Computed values

Crystal	Space group	System	measured	Method	Remark	Result
triclinic C8H10N2O6	#1	under an applied pressure of 1.5 GPa	C8H10N2O6 (P1) at ambient pressure: volume 9.63 Å³/atom (293 K, diffraction)	HSE06+D3	-	volume per atom 8 A^3/atom
orthorhombic Al6 Co1 Ru5	#65	-	-	vdW-DF3-opt1	-	electronic density of states near the Fermi level (within about 0.4 eV) 0.727 states/eV per atom
hexagonal Ge1 Ir1 Ti1	#187	-	-	DFT-PBEsol	-	ΔEf -0.8 eV per atom
orthorhombic Ga2 O5 Si1	#62	-	-	DFT (r2SCAN)	-	orientationally averaged effective hole mass (harmonic average) 2.988 m0
Bi	Pnma	-	-	DFT (r2SCAN)	doubtful	electronic density of states near the Fermi level (within about 0.4 eV) 0.475 states/eV per atom
cubic SnS2 (tin disulfide)	#227	-	-	DFT (LDA)	-	orientationally averaged effective hole mass (harmonic average) 0.877 m0
monoclinic ordered HfTe0.25Se0.75	#5	(010) in-plane biaxial strain of +1.6%	-	SCAN+rVV10	-	energy relative to the unstrained structure 7.425 meV/atom; mean in-plane normal stress in the tension-positive convention 3.631 GPa
Pb2FeTaO6	P4/mmm	-	-	OFR2	not the ground state	optical reflectance for 589 nm light 25.15 %; n(589 nm) 2.995; Im(ñ) at 589 nm 0.215; n(193 nm) 2.000; Im(ñ) at 193 nm 1.863